Simulation summary

At the MACE-MPA-0 (machine-learned potential) level, trigonal Al1 As6 Ga4 In1 in P3m1 shows a C44 of 23.29 GPa.
At the DFT (PBEsol) level, tetragonal Al3 As7 Ga2 In2 in I-4m2 (on the lattice of In2Ga2Al3P7) (remark: doubtful) shows a m_e* of 0.31 m_e.
According to HSE06 hybrid DFT, trigonal Cd2 I1 P1 in P3m1 (-2.4% biaxial strain in the (0001) plane) has a computed lowest direct band-gap energy E_dir of 0.630 eV.
At the HSE06@PBE level, WMoS2Se2 in P-6m2 (-1.2% biaxial strain in the (0001) plane) shows a computed energy band gap of 1.43 eV. In experiments on WMoS2Se2 (alloy, P63/mmc), the optical gap is 1.74 eV (nanostructure, UV-Vis absorbance).